First-principles data

Calculations on spinel Ge<sub>3</sub>N<sub>4</sub> with rVV10 yield a calculated minimum direct band gap of 1.45 eV.

Calculations on antifluorite Na2S (space group Fm-3m) with DFT (LDA) yield an atomic volume of 21.7 A^3/atom. Experimentally, Na2S (Fm-3m) has a volume of 23.39 Å³/atom (diffraction).

Calculations on hexagonal CdSe with HSE06+D3 yield a total (electronic + ionic) dielectric constant of 8.8. Experiment gives it a static permittivity of 10.2 (300 K, for longitudinal acoustic mode).

Calculations on rock salt SrS with vdW-DF-cx yield a long-wavelength transverse optical (TO) phonon frequency of 189 cm^-1. Experimentally, SrS (Fm-3m) has a zone-centre TO phonon of 194 cm⁻¹ (NaCl type).